Simulation summary

formula  symmetry  case  theory  volume [Å³ per atom]  measured
Ag3Ni2In  No. 187  -  DFT (PBEsol)  15  -
Ga6AlAs6Sb  No. 8  (001) biaxial strain, ε = -1.6%  GFN1-xTB (tight binding)  24  -
palmierite-type Ba3Nb2O8  R-3m  -  DFT (PBEsol)  17  volume 17.29 Å³/atom (diffraction)
Dion–Jacobson layered perovskite CsLaNb2O7  -  -  DFT (PBEsol)  15  volume 15.49 Å³/atom (296 K, diffraction)
monoclinic InGaO3  -  -  PET-OMAD-S (machine-learned potential)  12  InGaO3 (P63/mmc): volume 11.42 Å³/atom (diffraction)
Fe4Co3  R-3m  at 2.5 GPa  EAM (force field)  11  -
purple plague  No. 164  -  AM05  17  AuAl2 (Fm-3m): volume 18.00 Å³/atom (diffraction)
Sr2RuPbO6  I4/m  -  DFT (PBE)  15  -
LaNdO3  No. 156  -  DFT (PBE)  16  -
Lu12Cr2Sn3  No. 139  -  DFT (PBE)  26  -
B1 sodium iodide  -  (001) biaxial strain, ε = +2.4%  DFT (PBEsol)  34  unstrained NaI (Fm-3m): volume 33.90 Å³/atom (diffraction)
zincblende cadmium sulfide  -  -  Stillinger-Weber (force field)  25  volume 24.81 Å³/atom (diffraction)
barium magnesium niobate  No. 164  at 7.5 GPa  PET-OMat-S (machine-learned potential)  14  Ba3MgNb2O9 (P-3m1) at ambient pressure: volume 13.64 Å³/atom (diffraction)
wurtzite gallium nitride  -  (11-20) biaxial strain, ε = -1.2%  PET-MAD-S 1.6+D3(BJ) (machine-learned potential)  11  unstrained GaN (P63mc): volume 11.52 Å³/atom (diffraction)
Ag2CuSn  No. 6  +3.6% [010] uniaxial strain  DFT (PBE)  18  -
ZrVN2  No. 166  at 8 GPa  DFT (r2SCAN)  10  -